Simulation summary

1. trigonal ScLa [P-3m1]: r2SCAN+SOC volume 30.8 Å³/atom
2. tetragonal Nb2Al3 [P4/m]: r2SCAN volume 16.4 Å³/atom
3. Li2Ca2AsP [P-4m2]: r2SCAN+D3(BJ) mean electronic relative permittivity 5.758, long-wavelength refractive index (mean over directions) 2.400, birefringence (extraordinary less ordinary index) 0.002
4. tetragonal YAsV2O8 [I-4m2]: r2SCAN+D3(BJ)-ATM volume 12.6 Å³/atom
5. SrCa2Ga4 [Immm]: HSEsol volume 25.7 Å³/atom
6. monoclinic ZrO2: HSE06 theoretical smallest direct gap 5.256 eV [lab value: smallest direct gap = 5.3 eV (monoclinic, electron energy loss spectroscopy)]
7. monoclinic VPt2S6 [C2/m], using the SnPt2S6 cell parameters: LDA density of states within about 0.2 eV of the Fermi level 0.510 states/eV per atom, spin polarisation near the Fermi level 87.45 %, largest spin moment on one atom 1.102 μB
8. monoclinic ordered Mg0.25Zn0.75GeO3 [C2]: LDA (remark: doubtful: it includes the strain energy of another functional's geometry) energy of mixing from MgGeO3 and ZnGeO3 in the C2/c structure -1.043 meV/atom
9. Ruddlesden-Popper Ba2SnO4, under +1.5% shear between [001] and [100]: PBEsol (remark: without LO-TO splitting) highest zone-center phonon 601 cm-1
10. tetragonal LiCu2BiS4 [I-42m]: HSE06 (remark: doubtful) theoretical smallest direct gap 0.250 eV
11. HfNbC2 [R3m], on the lattice of TiNbC2: HSE12s+SOC theoretical band gap 0.00 eV
12. tetragonal YVO4 [P4/nbm]: r2SCAN bulk modulus 153 GPa [lab value: YVO4 (I41/amd): bulk modulus = 138 GPa]
13. BeZn2CdSe4 [P-42m]: r2SCAN density 5.211 g/cm³, mean distance to the nearest neighbour 2.368 Å, lattice constant a 5.687 Å, lattice constant c 5.596 Å, mean distance from the Se site to its 4 nearest neighbours 2.455 Å
14. rhombohedral GeBiSe3 [R-3]: r2SCAN+rVV10 formation energy -0.38 eV/atom
15. Zr3SiSe [Cmcm]: HSE06 volume 20.5 Å³/atom
16. tetragonal WNb [P42/mmc], using the WMo cell parameters: PBEsol resistivity at 300 K 43.5 μΩ cm
17. trigonal ordered ZnS0.25Se0.25Te0.5 [P3m1]: r2SCAN lowest optical phonon at the zone centre (negative if imaginary) 36.90 cm⁻¹, mean lattice thermal conductivity at 300 K 7.816 W/(m K), lattice thermal conductivity across the c axis at 300 K 8.409 W/(m K), lattice thermal conductivity along the c axis at 300 K 6.630 W/(m K), mean lattice thermal conductivity at 300 K with a single isotope of each element 8.042 W/(m K)
18. orthorhombic Ge3HfO8 [Cmmm]: PBEsol (remark: without LO-TO splitting) highest zone-center phonon 823 cm-1
19. monoclinic TaCoRh [C2/m], under biaxial strain of -1.5% in the (001) plane: PET-OMat-S (machine-learned potential) volume 13.8 Å³/atom
20. monoclinic PbSi5 [C2/m]: revTPSS (remark: doubtful: it includes the strain energy of another functional's geometry) formation energy 0.22 eV/atom
21. trigonal B2NP [P3m1], +3% biaxial strain in (10-10), no Poisson relaxation: HSE06 (remark: without LO-TO splitting) highest zone-center phonon 934 cm-1
22. cubic CaMgSn [F-43m]: PBEsol formation energy -0.49 eV/atom
23. monoclinic Ba2SnPbO6 [C2/m]: HSE06 volume 14.8 Å³/atom
24. tetragonal CaSnTe2 [P4/mmm]: HISS electron effective mass 0.11 m_e
25. tetragonal Mg2RhAu4 [I4/mmm]: PBEsol volume 17.7 Å³/atom
26. tetragonal Cs2MoF5 [P4/mmm], under biaxial strain of +1.5% in the (001) plane: PBEsol (remark: not the ground state) lowest optical phonon at the zone centre (negative if imaginary) 36.68 cm⁻¹
27. rhombohedral BaZrO3 [R-3]: DD-RSH-CAM theoretical band gap 7.24 eV [lab value: BaZrO3 (cubic perovskite, Pm-3m): band gap = 5.3 eV]
28. tetragonal Fe4Al3Ge [P4/mmm]: PBEsol theoretical band gap 0.00 eV
29. rhombohedral AuBiTe2 [R-3m]: PBEsol formation energy -0.09 eV/atom
30. trigonal ordered LiNbSe1.5S0.5 [P3m1], -3% [11-20] uniaxial strain: HSE06 volume 17.0 Å³/atom
31. trigonal Ti3W3Al2C4 [P3m1]: LDA density of states within about 0.4 eV of the Fermi level 0.388 states/eV per atom
32. monoclinic YInGe2O7 [C2], under biaxial strain of -2% in the (001) plane: r2SCAN theoretical band gap 3.79 eV